DFT results

With r²SCAN+D3(BJ), we obtain for C4H4N8O2 (space group P21/c) (+1.2% uniaxial strain along [001]) a volume of 9.8 Å³ per atom. Measurements on unstrained C4H4N8O2 (P21/c) find a volume of 10.03 Å³/atom (153 K, diffraction). With GFN1-xTB (tight binding), we obtain for ZrS2 (space group Fd-3m) a volume of 24.6 Å³ per atom. With r2SCAN, we obtain for SnGe5SeTe5 (space group Cm) a shortest distance from Sn to its first shell of neighbours of 2.820 Å and a longest distance from Sn to its first shell of neighbours of 3.380 Å. Calculations on K2MnBr4 (space group I4/mmm) with MACE-MPA-0 (machine-learned potential) (remark: not the ground state; without LO-TO splitting) yield a top optical phonon of 124 cm⁻¹. Calculations on MoTeSe (space group Pmn21) with PBEsol yield an elastic Debye temperature of 381.9 K. With HSE06, we obtain for ordered Hg0.2Zn0.8S0.4Te0.6 (space group R3m) (+1% biaxial strain in the (0001) plane, other dimensions held) a calculated band gap of 0.31 eV. Calculations on NbMo2Pt2Al4 (space group C222) (at 4 GPa) with HSE06 yield a volume of 15.1 Å³ per atom. Calculations on C2N2Te3 (space group Pnma) (+2.4% biaxial strain in the (100) plane) with r²SCAN+D3(BJ) yield a lattice constant a of 10.03 Å, a lattice constant b of 15.01 Å, a lattice constant c of 4.896 Å, a density of 3.920 g/cm³, a mean distance to the nearest neighbour of 1.644 Å and a shortest distance from Te to its first shell of neighbours of 2.059 Å. With PBEsol, we obtain for B2 CoGa (-1.5% biaxial strain in the (111) plane) a density of states within about 0.2 eV of the Fermi level of 0.678 states/eV per atom, a mean Fermi velocity of 2.677 10⁵ m/s, an energy relative to the unstrained cell of 7.312 meV/atom and a mean in-plane stress, positive in tension of -6.263 GPa. Calculations on Ge2TeSe6 (space group C2/m) (-0.8% biaxial strain in the (010) plane) with OFR2 yield a density of states within about 0.2 eV of the Fermi level of 0.158 states/eV per atom. Calculations on FeSi-type RuSi (space group P2_13) (+1.6% uniaxial strain along [110]) with HSE06 yield a volume of 12.9 Å³ per atom. Calculations on ordered GeS0.2Te0.8 (space group Imm2) with HSE06 yield a calculated smallest direct gap of 0.726 eV. Calculations on C2HgN2O2 (space group Cmce) (at 3 GPa) with HSE06+BSE yield a binding energy of the lowest direct exciton of 1.276 eV and a refractive index at 589 nm with excitons of 2.008. Calculations on SeO2 (space group Fm-3m) with HSE06+D3(BJ) (remark: doubtful: it includes the strain energy of another functional's geometry) yield an energy relative to the P1 structure of 813.2 meV/atom. With PBEsol+DMFT, we obtain for Pt5NiAs (space group P4/mmm) a largest lasting moment of a d shell in the paramagnet of 0.595 μB, a largest instantaneous moment of a d shell of 1.070 μB and a mass enhancement of the quasiparticles of 1.508. With HISS, we obtain for MnCo3 (space group P6_3/mmc) a volume of 13.2 Å³ per atom. With PBEsol, we obtain for Hf2VB6 (space group P6/mmm) a volume of 9.2 Å³ per atom. With r2SCAN, we obtain for ordered Cd0.5Hg0.5Te0.75S0.25 (space group P1) an energy of formation of -0.39 eV per atom. Calculations on VPd5Te (space group P4/mmm) (-1.5% uniaxial strain along [001]) with HSE06 yield a largest spin moment on one atom of 1.945 μB. With PBEsol, we obtain for La4Tl2O (space group I4/mmm) a bulk modulus of 59 GPa. With HSE06, we obtain for ordered Mg0.25Hg0.25Zn0.5Te (space group Ama2) an energy relative to the I-42m order of 2.693 meV/atom. Calculations on CdMnSi (space group P4/nmm) with r2SCAN (remark: not the ground state) yield a volume of 17.1 Å³ per atom. Calculations on VWAl (space group P3m1) with LDA yield a volume of 14.2 Å³ per atom. With r2SCAN, we obtain for HgMn6Se7 (space group I-4m2) an energy of formation of -0.80 eV per atom. With vdW-DF-cx, we obtain for LaOs2Zn2C (space group P4/mmm) an elastic constant C33 of 271.9 GPa, an elastic constant C44 of 80.19 GPa, a Poisson's ratio (Hill average) of 0.265, a longitudinal speed of sound in a polycrystal of 5.243 km/s, a transverse speed of sound in a polycrystal of 2.965 km/s and an elastic Debye temperature of 392.3 K. Calculations on NaFeAlH6 (space group P312) (+1.5% biaxial strain in the (0001) plane) with HSE06 yield a mean electron mass of 1.09 electron masses. With AM05, we obtain for Cs4RbAuO2Se (space group P4/mmm) an energy of formation of -1.16 eV per atom. With r²SCAN+D4, we obtain for CuInSbTe4 (space group Imma) a calculated band gap of 0.00 eV. Calculations on WSn2S4Se2 (space group C2/m) with HSE06 yield a density of states within about 0.2 eV of the Fermi level of 0.327 states/eV per atom. Calculations on Sc8Au6CdIn (space group C2/m) with PET-OMAD-S (machine-learned potential) yield an energy of formation of -0.73 eV per atom. With mBEEF, we obtain for TiPtAl2 (space group P4/mmm) a volume of 15.0 Å³ per atom. Calculations on EuHg (space group Pm-3m) with HSE12s yield a net moment of 3.63 μB per atom.